Computed values

r²SCAN run on Sr2HfO4 (Pbca, orthorhombic) finished: atomic volume = 15.2 A^3/atom
r²SCAN run on Fe2AlSi3 (P4/nmm, tetragonal) finished: atomic volume = 12.8 A^3/atom
r²SCAN run on α-GaPO4 (P3121) finished: atomic volume = 12.8 A^3/atom [measured: volume = 12.60 Å³/atom (173 K, diffraction)]
r²SCAN run on Th2N2Te (I4/mmm, tetragonal) finished: atomic volume = 22.2 A^3/atom [measured: volume = 21.81 Å³/atom (diffraction)]